Calculated properties

Q: What does revPBE give for CaCuSe2 (space group P4/mmm)?
A: The volume is 24.1 Å³ per atom.

Experimentally, unstrained Si (Fd-3m) has a volume of 20.02 Å³/atom (298 K, diffraction).
Task: estimate the SCAN result for hexagonal diamond Si ((0001) biaxial strain, ε = +1%).
Answer: volume 20.3 Å³ per atom

Q: What does r2SCAN meta-GGA give for VMoTiC2 (space group R3m, rhombohedral)?
A: The volume is 11.1 Å³ per atom.

Task: estimate the MACE-MPA-0 (machine-learned potential) result for GaBAsSb (space group R3m, rhombohedral) ((0001) biaxial strain, ε = +2.4%).
Answer: volume 21.7 Å³ per atom

In experiments on AlLiSi (F-43m) at ambient pressure, the volume is 17.38 Å³/atom (diffraction).
Q: What does GGA-PBEsol give for AlLiSi (space group F-43m, cubic) (5 GPa)?
A: The volume is 16.1 Å³ per atom.

In experiments on unstrained AlSb (F-43m), the volume is 28.86 Å³/atom (diffraction).
Q: What does rSCAN give for AlSb (uniaxial strain ε = +1.5% along [110])?
A: The volume is 29.8 Å³ per atom.

Task: estimate the GGA-PBEsol result for zinc-blende BeS (space group F-43m, cubic) (uniaxial strain ε = +0.8% along [111]).
Answer: volume 14.3 Å³ per atom

In experiments on CdF2 (Fm-3m) at ambient pressure, the volume is 13.03 Å³/atom (diffraction).
Q: What does GGA-PBEsol give for fluorite CdF2 (3 GPa)?
A: The volume is 12.8 Å³ per atom.

When Sr2NBr (R-3m) is measured, the volume is 24.37 Å³/atom (diffraction).
Q: What does PET-OMAD-S (machine-learned potential) give for Sr2NBr (space group R-3m)?
A: The volume is 23.7 Å³ per atom.

Q: What does r2SCAN meta-GGA give for MoZr3N4 (space group P-6m2, hexagonal)?
A: The volume is 11.5 Å³ per atom.

Q: What does PET-OMAD-S (machine-learned potential) give for In3N2As (space group P3m1, trigonal)?
A: The volume is 19.1 Å³ per atom.

Task: estimate the r2SCAN meta-GGA result for Al2ScYN4 (space group P4mm, tetragonal).
Answer: volume 11.1 Å³ per atom

As measured, V (Im-3m) has a volume of 13.83 Å³/atom (298 K, diffraction).
Q: What does MEAM (force field) give for bcc V?
A: The volume is 13.9 Å³ per atom.

Experiment gives ReO3 (Pm-3m) a volume of 13.02 Å³/atom (diffraction).
Q: What does MACE-MPA-0 (machine-learned potential) give for cubic ReO3 (space group Pm-3m)?
A: The volume is 13.6 Å³ per atom.

Q: What does GGA-PBE give for Nb2MoCN2 (space group P3m1)?
A: The volume is 10.7 Å³ per atom.

In the lab, unstrained BaS (Fm-3m) shows a volume of 32.58 Å³/atom (diffraction).
Q: What does PET-OMat-S+D3(BJ) (machine-learned potential) give for rock-salt BaS ((001) biaxial strain, ε = +1.6%)?
A: The volume is 33.5 Å³ per atom.

Task: estimate the GGA-PBE result for AgCuSn2 (space group P-3m1).
Answer: volume 22.1 Å³ per atom

Task: estimate the GGA-PBE result for Mo2SiP (space group P-6m2, hexagonal).
Answer: volume 14.7 Å³ per atom

In experiments on unstrained AuMg (Pm-3m), the volume is 17.31 Å³/atom (diffraction).
Task: estimate the EAM (force field) result for CsCl-type AuMg (uniaxial strain ε = -1.6% along [001]).
Answer: volume 19.1 Å³ per atom

Measurements on unstrained CuTi (P4/nmm) find a volume of 14.22 Å³/atom (diffraction).
Task: estimate the EAM (force field) result for B11 CuTi ((001) biaxial strain, ε = +3%).
Answer: volume 15.1 Å³ per atom

Task: estimate the SevenNet-l3i5 (machine-learned potential) result for Hf2Si (space group I4/mcm).
Answer: volume 18.7 Å³ per atom

Q: What does GGA-PBE give for Mo2Al3 (space group I4/mmm)?
A: The volume is 15.5 Å³ per atom.

Task: estimate the r2SCAN meta-GGA result for rock-salt MgSe (space group Fm-3m).
Answer: volume 20.4 Å³ per atom

Q: What does PET-OMAD-S (machine-learned potential) give for L10 CuNi?
A: The volume is 10.8 Å³ per atom.